DFT results

HSE06 run on hexagonal Ni7Ti (No. 187) (remark: doubtful) finished: formation energy per atom = -0.17 eV atom⁻¹
r2SCAN run on RbLiMoO4 (P31c), +1% biaxial strain in the (0001) plane (remark: doubtful) finished: harmonic mean of the directional hole effective masses = 3.760 m0
LDA run on orthorhombic Ag3Sb2 (No. 72) finished: N(E) within ~0.2 eV of EF = 0.419 states/eV per atom
WC run on PtMn (P4/mmm) (remark: doubtful: the run may have ended in a false, metastable or unconverged electronic or spin state) finished: N(E) within ~0.4 eV of EF = 0.631 states/eV per atom, largest local magnetic moment (spin contribution) = 3.424 μ_B; vs experiment: ordered moment 4.3 μB (tetragonal, for Mn, 290 K)
PBEsol run on orthorhombic KAsTe3 (No. 71) finished: calculated VBM–CBM gap = 0.00 eV
LDA (VWN) run on TiZnGa (P63/mmc) finished: N(E) within ~0.2 eV of EF = 0.488 states/eV per atom
HSEsol+SOC run on CaTiPb2O6 (F-43m), on the lattice of CaZrPb2O6 finished: calculated VBM–CBM gap = 2.67 eV
HSE06 run on trigonal MoTa3N2 (No. 156), +1.5% biaxial strain in the (0001) plane finished: N(E) within ~0.2 eV of EF = 0.413 states/eV per atom, strain energy = 5.612 meV atom⁻¹, avg. in-plane stress (+ = tension) = 5.194 GPa
PBEsol run on monoclinic ordered Mg0.25Hg0.75Se (No. 12) finished: formation energy per atom = -0.36 eV atom⁻¹
SevenNet-l3i5 (machine-learned potential) run on rhombohedral Al2V3C2N3 (No. 160) (remark: without LO-TO splitting) finished: highest Γ-point phonon frequency = 872 cm⁻¹
PET-OMat-S (machine-learned potential) run on rhombohedral Pd3Fe3Mn2 (No. 166) (remark: not the ground state) finished: atomic volume = 13.8 Å3/atom
r²SCAN+SOC run on orthorhombic Ti2HfN2 (No. 71) finished: N(E) within ~0.2 eV of EF = 0.389 states/eV per atom
PBEsol run on tetragonal Au5Co (No. 123) finished: formation energy per atom = 0.09 eV atom⁻¹
r2SCAN run on rhombohedral In6Se3S2 (No. 166) finished: formation energy per atom = -0.53 eV atom⁻¹
SG4 run on trigonal ordered Si0.5Sn0.5 (No. 164), -1% uniaxial strain along [11-20] finished: strain energy = 0.867 meV atom⁻¹, uniaxial stress (+ tensile, − compressive) = -1.037 GPa
optB88-vdW run on AgNCO (R3m) finished: atomic volume = 15.2 Å3/atom
r²SCAN-L run on triclinic Bi2In4Se9 (No. 2) finished: calculated lowest direct bandgap = 1.207 eV
HSE06 run on monoclinic InScLa2O6 (No. 14) finished: electron band mass = 0.55 m0
rVV10 run on triclinic Ti2VTaSe8 (No. 2) finished: atomic volume = 22.4 Å3/atom
r2SCAN run on L12 Mn3Ge (Pm-3m), +1.6% biaxial strain in the (111) plane, other dimensions held finished: total magnetic moment per atom = 2.39 μB/atom; vs experiment: unstrained Mn3Ge (D0_22, I4/mmm): saturation moment per atom 0.23 μB (298 K, composition Mn3.4Ge)
PET-OMat-S (machine-learned potential) run on tetragonal Hg4CoY5 (No. 123) finished: bulk modulus = 67 GPa
PBEsol run on trigonal FeBaS2O8 (No. 164), +0.75% uniaxial strain along [0001] finished: calculated VBM–CBM gap = 0.00 eV
HSE06 run on cubic pyrochlore Ta2Ca2O7, -2% biaxial strain in the (001) plane finished: calculated VBM–CBM gap = 3.74 eV
SCAN+rVV10 run on tetragonal CuLaOTe (No. 129) finished: harmonic mean of the directional hole effective masses = 0.455 m0
HSE06 run on Ge2HfSiO8 (Pmmm), on the lattice of Ge2TiSiO8 finished: calculated VBM–CBM gap = 3.74 eV
PBEsol run on hexagonal AuTi4AsO2 (No. 187) finished: formation energy per atom = -1.59 eV atom⁻¹
BLYP run on AlB2-type TiB2, +3.6% uniaxial strain along [11-20] finished: atomic volume = 9.0 Å3/atom; vs experiment: unstrained TiB2 (P6/mmm): volume 8.59 Å³/atom (diffraction)
LDA run on tetragonal SnRbCsI6 (No. 129) finished: highest zone-center phonon frequency of the computed cell = 159.9 cm⁻¹, energy relative to the ordered F-43m structure = 0.149 meV atom⁻¹
PET-OMat-S (machine-learned potential) run on tetragonal AlNb2 (No. 139) finished: bulk modulus = 148 GPa
PBEsol run on tetragonal Co12NbTaTi2 (No. 123), -0.8% uniaxial strain along [100] finished: atomic volume = 11.2 Å3/atom
rev-vdW-DF2 run on monoclinic Pt2MnSe6 (No. 12), spins ferromagnetic finished: atomic volume = 22.1 Å3/atom
HSE06 run on Zn5In2S8 (I-4m2) finished: atomic volume = 21.9 Å3/atom